DFT results

HSE06+D3(BJ) run on Pt2HfS6 [R-3] finished: calculated band gap = 1.98 eV
WC run on CdHgZnTe3 [Cm] finished: calculated band gap = 0.18 eV
hybrid DFT (HSE06) run on ZrNbCN [R3m], lattice fixed to that of VZrCN finished: calculated band gap = 0.00 eV
DD-RSH-CAM run on AgGaSe2 (AGSe) [P4_2/m] finished: calculated band gap = 4.05 eV [expt.: AgGaSe2 (I-42d): band gap 1.8 eV (powder, optical band gap)]
r2SCAN+SOC run on Pb2Cs2I2Cl3Br [Amm2] finished: calculated band gap = 1.20 eV
hybrid DFT (HSE06) run on Zn2NbSi [P4/mmm] finished: calculated band gap = 0.00 eV
DFT (r2SCAN) run on Zn2Cd2S3Se [P3m1] finished: calculated band gap = 1.31 eV
DD-PBE0 run on BSeF [P3m1] finished: calculated band gap = 4.51 eV
hybrid DFT (HSE06) run on FeO2 (iron dioxide) [P4_2nm], uniaxial strain ∥ [100]: +1.6%, transverse dimensions constant finished: calculated band gap = 1.16 eV
rSCAN run on Hf2Zr3Zn [P4/mmm] finished: calculated band gap = 0.00 eV
LC-ωPBE run on ZnCdMg2S4 [I-42m] finished: calculated band gap = 8.49 eV
MS-PBEl run on Ga2LiSc [R-3m], lattice fixed to that of ScCuGa2 finished: calculated band gap = 0.00 eV
DFT (r2SCAN) run on SrMg4InPd2 [Immm] finished: calculated band gap = 0.00 eV
DFT (r2SCAN) run on GeSi3C3Sn [Cm], (010) in-plane biaxial strain of +1%, no out-of-plane cell relaxation finished: calculated band gap = 0.26 eV
optPBE-vdW run on Mg2CaAs2O8 [P-3] finished: calculated band gap = 3.43 eV
hybrid DFT (HSE06) run on In6SbAs5 [Cm] (remark: doubtful) finished: calculated band gap = 0.30 eV